Simulation summary

InAlO2 (space group R-3m)
functional: r2SCAN+rVV10
shear modulus: 103 GPa
Young's modulus: 258 GPa

Be$_{3}$N$_{2}$ (space group Pmma), no spin
functional: r2SCAN meta-GGA
calculated least direct gap: 3.35 eV
experimental value: Be3N2 (Ia-3): band gap 3.8 eV (film, ellipsometry)

HfSi$_{2}$P$_{4}$ (space group R-3m)
functional: r2SCAN meta-GGA
net moment: 0.00 μB/atom

LaInSbN (space group P3m1)
functional: HSE06 hybrid DFT
energy of formation: -0.72 eV/atom

BaTa36Re10P4 (space group P4/mmm)
functional: r2SCAN+rVV10
volume: 17.6 Å³/atom

Ti$_{2}$Ni$_{7}$ (space group C2/m)
functional: r2SCAN meta-GGA
net moment: 0.00 μB/atom

KAg3GaTa3O12 (space group R-3m), (11-23) surface
functional: r2SCAN meta-GGA
remark: perhaps lowered by a distortion
surface energy: 0.35 J/m2

Ca$_{7}$Mn$_{8}$Si$_{17}$O$_{48}$ (space group P1)
functional: r2SCAN+U
shear modulus: 51 GPa
Young's modulus: 129 GPa

Ra$_{5}$N$_{3}$ (space group C2/m)
functional: r2SCAN+rVV10
volume: 33.2 Å³/atom

GdTiNbO$_{6}$ (space group Pna2$_{1}$)
functional: r2SCAN meta-GGA
bulk modulus: 185 GPa

PrEr$_{3}$S$_{6}$ (space group P2$_{1}$/m)
functional: r2SCAN meta-GGA
remark: 4f moments left out
net moment: 0.00 μB/atom

Mn$_{2}$FePt$_{5}$ (space group P4/mmm)
functional: r2SCAN meta-GGA
volume: 14.7 Å³/atom

TaNi$_{4}$Pb (space group F-43m)
functional: r2SCAN meta-GGA
volume: 13.3 Å³/atom

MnP$_{4}$O$_{11}$ (space group Cmme)
functional: r2SCAN+U+rVV10
energy of formation: -2.20 eV/atom

CuInS$_{2}$ (space group Cm), (0 1 0)-oriented surface
functional: the study of adsorption in HSE06+D4 (starting from r2SCAN's structures)
remark: at this coverage
adsorption energy of H by HSE06+D4: 0.32 eV

Bi$_{3}$CuO$_{6}$ (space group P2/c)
functional: r2SCAN+U
density: 8.56 g/cm³

Sn$_{3}$VMo$_{3}$SbO$_{16}$ (space group Cmm2)
functional: r2SCAN meta-GGA
energy of formation: -1.94 eV/atom

CsZr$_{18}$Se$_{20}$ (space group Pmm2)
functional: r2SCAN meta-GGA
surface energy of the lowest termination of the easiest face: 0.24 J/m²
work function of the lowest termination of the easiest face: 0.86 eV

BiGeSe$_{2}$I (space group C2/m)
functional: r2SCAN+D4
barrier to sliding: 13.02 meV/Å²

In$_{2}$GeS$_{4}$ (space group Imma), (0 1 1)-oriented surface
functional: r2SCAN+rVV10
surface energy: 0.41 J/m2

MnTiN$_{2}$ (space group P-3m1)
functional: r2SCAN meta-GGA
energy of formation: -1.25 eV/atom

CdAs2O6 (space group P-31m)
functional: r2SCAN meta-GGA
net moment: 0.00 μB/atom

LaCuO$_{3}$ (space group Pm-3m), (1 1 0)-oriented surface
functional: r2SCAN+U+rVV10
remark: may be polar
surface energy: 2.13 J/m2

CaHf$_{31}$C$_{16}$N$_{16}$ (space group R3m)
functional: r2SCAN meta-GGA
volume: 12.1 Å³/atom

scheelite DyVO$_{4}$, (0 0 1)-oriented surface
functional: r2SCAN meta-GGA
surface energy: 0.87 J/m2

CuInHfS4 (space group Imma)
functional: r2SCAN+rVV10
bulk modulus: 87 GPa

Hf$_{12}$Al$_{4}$C$_{9}$ (space group P-31m)
functional: r2SCAN meta-GGA
net moment: 0.00 μB/atom

W3MoSe2S6 (space group P63/mmc)
functional: r2SCAN+rVV10
density: 7.35 g/cm³
energy above competing phases: 13 meV/atom
cohesive energy: 5.45 eV/atom

RbSc$_{4}$B$_{6}$O$_{2}$ (space group R-3m)
functional: a learned potential, on slabs that it relaxed and DFT didn't
share of the equilibrium shape on its main form of face, from slabs that a learned potential relaxed and DFT didn't: 79 %
elongation of the equilibrium shape, from slabs that a learned potential relaxed and DFT didn't: 1
sphericity of the equilibrium shape, from slabs that a learned potential relaxed and DFT didn't: 0.52

CsKAgSeBr (space group Cmc21)
functional: r2SCAN meta-GGA
electronic permittivity by r2SCAN: 4.48

K$_{3}$Na$_{3}$Bi$_{7}$Te$_{14}$ (space group P3m1), (0001)-oriented surface
functional: r2SCAN+rVV10
surface energy: 0.21 J/m2

Sc$_{2}$SiSe (space group Cmcm)
functional: r2SCAN meta-GGA
bulk modulus: 93 GPa